Computed values

KCuH3 (space group P63/mmc) | DFT (r2SCAN) | V/N: 12.8 Å³ per atom
trigonal AlSiSb (space group P3m1), (112̄0) biaxial strain, ε = -1.5% | MACE-MPA-0 (machine-learned potential) | V/N: 26.1 Å³ per atom
triclinic C₁₄H₁₄N₄O₆ (space group P1̄), under 4.5 GPa pressure | rVV10 | V/N: 7.7 Å³ per atom; vs experimental value: C14H14N4O6 (P-1) at ambient pressure: volume = 9.12 Å³/atom (100 K, diffraction)
tetragonal rubidium magnesium lithium telluride RbMgLiTe₂ (space group I4̄m2) | DFT (PBEsol) | V/N: 31.2 Å³ per atom
trigonal hafnium molybdenum vanadium nitride HfMo₃V₂N₆ (space group P3m1) | DFT (r2SCAN) | V/N: 9.8 Å³ per atom
hexagonal titanium indium nitride Ti₄InN₃ (space group P6₃/mmc) | GFN1-xTB (tight binding) | V/N: 9.7 Å³ per atom
orthorhombic Hf-Ti-Bi compound Hf₂TiBi (space group Cmcm) | SOGGA11 | V/N: 23.3 Å³ per atom
tetragonal Cr-Rh-Pd compound CrRhPd₆ (space group P4/mmm), (110) biaxial strain, ε = -2% | MACE-MPA-0 (machine-learned potential) | V/N: 14.9 Å³ per atom